DFT results

Task: estimate the r2SCAN+rVV10 result for sinoite (Si₂ON₂).
Answer: magnetic moment 0.00 μB/atom

Task: estimate the DFT-r2SCAN result for hexagonal KSrP (space group P6̄2m).
Answer: Fröhlich coupling α of the electrons 1.07, binding of the electrons' large polaron 31.9 meV, Fröhlich coupling α of the holes 1.77, binding of the holes' large polaron 53.9 meV, mean energy of the longitudinal polar phonons 29 meV and electronic permittivity behind the polarons 5.93

Q: What does DFT-r2SCAN give for cubic SrHg (space group Pm3̄m)?
A: The density is 7.68 g/cm³, the energy above competing phases is -72 meV/atom and the states at Fermi level is 0.60 per eV per atom.

Task: estimate the r2SCAN+rVV10 result for cubic Zr₃Pt (space group Pm3̄n).
Answer: share of sunlight that a flat surface absorbs 33 %, plasmonic quality −ε1/ε2 at 633 nm 0.27, reflectance at 633 nm 65 %, transmittance of daylight through a film 10 nm thick 15 %, contrast of the reflectance between polarisations at 633 nm 0 points and mean ε2 of the transitions between bands from 800 to 2500 nm 52.5

Q: What does r2SCAN+rVV10 give for antifluorite Li₂Se (space group Fm3̄m)?
A: The volume is 17.7 Å³/atom.
As measured, it has a volume of 18.05 Å³/atom (diffraction).

Task: estimate the DFT-r2SCAN result for trigonal CsAl(SeO₄)₂ (space group P3̄).
Answer: electronic permittivity 2.61, lowest optical vibration 61 cm⁻¹, highest vibration at Γ, with the longitudinal shift 977 cm⁻¹ and polar coupling factor 1/ε∞ − 1/ε0 0.219

Q: What does DFT (LDA) give for KP3S2 (space group P21/m)?
A: The depth of absorption at 30.4 nm by TDDFT is 122.2 nm, the depth of absorption at 58.4 nm by TDDFT is 19.6 nm, the reflectance at 30.4 nm by TDDFT is 0.29 %, the reflectance at 58.4 nm by TDDFT is 5.0 % and the depth of absorption at 30.4 nm over that at 58.4 nm is 6.2.

Task: estimate the DFT-HSE06 result for orthorhombic Bi₂Se₃ (space group Fddd).
Answer: calculated band gap 1.02 eV
When Bi2Se3 (tetradymite, R-3m) is measured, the band gap is 0.27 eV (298 K).